Simulation summary

Compound; Symmetry; Case; Theory; Remark; Volume [Å³/atom]; measured
Al7P2As3Bi2; R3m; -; GFN1-xTB (tight binding); -; 25.4; -
vanadium molybdenum nitride (VMoN); P4/nmm, tetragonal; -; GGA-PBEsol; -; 10.8; -
Tl₂H₂I₃Br; Fmm2, orthorhombic; under biaxial strain of +1% in the (001) plane; HSE06; -; 34.8; -
Sn₄SSe₂Te; P4mm, tetragonal; -; r²SCAN; -; 28.5; -
Mg₃S₂Se; Immm, orthorhombic; -; GGA-PBEsol; -; 18.3; -
intermetallic Ta₃W₂Ti; Cmm2, orthorhombic; -; r2SCAN+rVV10; -; 17.0; -
tantalum niobium tungsten carbide (Ta₂NbW₃C₄); Pm, monoclinic; -; r²SCAN; -; 12.1; -
Mo3IrRhAl3; P3m1; -; BLYP; -; 16.5; -
Ga₃PAsSb; Imm2, orthorhombic; -; PET-OMAD-S (machine-learned potential); -; 23.6; -
Al₂MgGeO₆; R3, rhombohedral; -; GGA-PBEsol; -; 9.1; -
beryllium mercury selenide (BeHg₂Se₃); Cmc2₁, orthorhombic; -; HISS; -; 24.1; -
Ti₂Sc₂SiGe; Imma, orthorhombic; -; r²SCAN; -; 18.3; -
mercury zinc telluride (Hg₃ZnTe₄); Pm, monoclinic; -; r²SCAN; -; 33.7; -
HfZrGe2O8; Cm; -; HSE06; -; 12.2; -
AgKSiF₆; P312, trigonal; -; GGA-PBEsol; -; 16.1; -
intermetallic Hf₂TiMnAl₃; P6mm, hexagonal; -2% strain applied along the [112̄0] axis; GGA-PBEsol; -; 16.1; -
Ga₆N₂SbAs₃; P1, triclinic; -; r²SCAN; -; 19.1; -
CaAl2Te4; Cccm; -; r²SCAN; -; 32.2; -
AsP₃Te₆; Pm, monoclinic; -; HSE06+D3(BJ); doubtful: the cells may differ in a second way, such as a distortion that only some of them made, so their differences needn't come from the stated change; 24.7; -
barium strontium zinc oxide (BaSr₂Zn₃O₆); C2, monoclinic; under 1.5 GPa; r²SCAN; -; 15.5; -
GeSiC; P3m1; -3% uniaxial strain along [0001]; r²SCAN; -; 13.9; -
Zr3TaC; Pm-3m; -; SevenNet-l3i5 (machine-learned potential); -; 19.5; -
cadmium tantalum aluminum boride (Cd₂TaAlB₈); P6/mmm, hexagonal; -; r²SCAN; doubtful; 10.1; -
α-ditantalum carbide; P3̄m1, trigonal; -; AM05; -; 13.6; volume = 13.77 Å³/atom (293 K, diffraction)